Calculations on BaNiSe2 (R-3m) (+2% biaxial strain in the (0001) plane) with GGA-PBEsol yield a cell volume per atom of 23.9 Å³ per atom.
With SevenNet-0 (machine-learned potential), we obtain for Hf<sub>2</sub>V (P-3m1) (-1% isotropic strain within the (0001) plane) (remark: doubtful: it relaxed to a cell whose proportions differ from the given one's by over 8%) a cell volume per atom of 19.2 Å³ per atom.
Calculations on MgZnO<sub>2</sub> (P3m1) (under uniaxial strain of -3% in the [0001] direction) with SevenNet-l3i5 (machine-learned potential) yield a cell volume per atom of 12.2 Å³ per atom.
With PBE+D3, we obtain for monoclinic indium monoselenide (remark: doubtful: it relaxed to a cell whose proportions differ from the given one's by over 8%) a cell volume per atom of 27.7 Å³ per atom.
With PET-OMat-S (machine-learned potential), we obtain for NaAuBr<sub>2</sub> (R-3m) (under 0.5 GPa pressure) a cell volume per atom of 25.7 Å³ per atom.
Calculations on Ba2CaWO6 (I4/m) with GGA-PBEsol yield a cell volume per atom of 14.7 Å³ per atom. In the lab, it shows a volume of 14.76 Å³/atom (diffraction).
With revPBE, we obtain for B20 cobalt monosilicide a cell volume per atom of 11.1 Å³ per atom.
Calculations on NiTiCl6 (R3) (+3% biaxial strain in the (0001) plane) with rev-vdW-DF2 yield a cell volume per atom of 23.1 Å³ per atom.
With PET-OMAD-S (machine-learned potential), we obtain for MgRuP<sub>2</sub> (R3m) a cell volume per atom of 20.1 Å³ per atom.
With DFT-LDA, we obtain for SnPSe<sub>3</sub> (P2<sub>1</sub>/c) (under uniaxial strain of -2% in the [100] direction) a cell volume per atom of 23.7 Å³ per atom. Measurements on unstrained SnPSe3 (P21/c) find a volume of 25.23 Å³/atom (diffraction).
With MACE-MPA-0+D3(BJ) (machine-learned potential), we obtain for MgCd<sub>2</sub>SeTe<sub>2</sub> (Cm) (under uniaxial strain of -1.5% in the [010] direction) a cell volume per atom of 31.9 Å³ per atom.
With PET-OMat-S (machine-learned potential), we obtain for La<sub>2</sub>CoNi<sub>7</sub>Zn<sub>2</sub> (P-6m2) (+1% isotropic strain within the (0001) plane) a cell volume per atom of 15.0 Å³ per atom.
Calculations on ZrTiSi<sub>4</sub> (Amm2) (-2.4% isotropic strain within the (100) plane) with MACE-MPA-0 (machine-learned potential) yield a cell volume per atom of 15.0 Å³ per atom.
With GGA-PBEsol, we obtain for PtNiAuZn (F-43m) a cell volume per atom of 13.8 Å³ per atom.
With PET-MAD-S 1.6+D3(BJ) (machine-learned potential), we obtain for γ-germanium nitride a cell volume per atom of 9.8 Å³ per atom.
Calculations on TiMo (C2/m) (under uniaxial strain of +1.5% in the [001] direction) with PET-OMat-S (machine-learned potential) yield a cell volume per atom of 16.3 Å³ per atom.
With rSCAN, we obtain for GeBiSbSe<sub>4</sub> (I-4m2) a cell volume per atom of 26.8 Å³ per atom.
With GGA-PBEsol, we obtain for SiGeP<sub>2</sub>O (P2<sub>1</sub>) a cell volume per atom of 18.5 Å³ per atom.
With TPSS, we obtain for Ga<sub>2</sub>AlAs<sub>3</sub> (I-4m2) (under uniaxial strain of +3% in the [110] direction) a cell volume per atom of 23.6 Å³ per atom.
With MACE-MPA-0 (machine-learned potential), we obtain for Ti<sub>2</sub>CSi (Pmm2) (+0.8% isotropic strain within the (001) plane) a cell volume per atom of 13.5 Å³ per atom.
With AM05, we obtain for cubic LaAlO3 (Pm-3m) a cell volume per atom of 10.7 Å³ per atom. As measured, LaAlO3 (Pm-3m) has a volume of 11.11 Å³/atom (diffraction).
With GGA-PBE, we obtain for zinc-blende InP (F-43m) (-1.5% uniaxial strain along [110]) a cell volume per atom of 26.6 Å³ per atom. When unstrained InP (F-43m) is measured, the volume is 25.41 Å³/atom (diffraction).
With GGA-PBEsol, we obtain for Ga8PAs6Sb (Pmm2) (+1% biaxial strain in the (001) plane) a cell volume per atom of 23.3 Å³ per atom.
Calculations on PtCoSi2 (Pmc21) (+2.4% uniaxial strain along [100]) with PET-OMat-S (machine-learned potential) yield a cell volume per atom of 13.5 Å³ per atom.
With GGA-PBE, we obtain for Ga<sub>3</sub>P<sub>2</sub>Sb (I-4m2) (-4.5% isotropic strain within the (110) plane) a cell volume per atom of 22.5 Å³ per atom.
Calculations on CdZnO<sub>2</sub> (P-4m2) with GGA-PBE yield a cell volume per atom of 14.6 Å³ per atom.
With GGA-PBE, we obtain for W<sub>2</sub>PtNi (Pmmm) a cell volume per atom of 14.6 Å³ per atom.
Calculations on Pb4S3Te (Cc) (P1 order with 42% unlike pairs) with PET-OMAD-S (machine-learned potential) yield a cell volume per atom of 27.5 Å³ per atom.
With MACE-MPA-0 (machine-learned potential), we obtain for WMoO<sub>6</sub> (Cmm2) (initial structure: Cmm2, variant 1) a cell volume per atom of 14.6 Å³ per atom.
With CHGNet 0.3.0 (machine-learned potential), we obtain for alpha-cristobalite SiO2 (P41212) (+2.4% biaxial strain in the (001) plane) a cell volume per atom of 16.4 Å³ per atom. In experiments on unstrained SiO2 (P41212), the volume is 14.36 Å³/atom (301 K, diffraction).
Calculations on In2GaAlP4 (R3m) (at 1 GPa) with GFN1-xTB (tight binding) yield a cell volume per atom of 23.6 Å³ per atom.
With Stillinger-Weber (force field), we obtain for HgZn<sub>4</sub>S<sub>3</sub>Se<sub>2</sub> (R3m) a cell volume per atom of 22.0 Å³ per atom.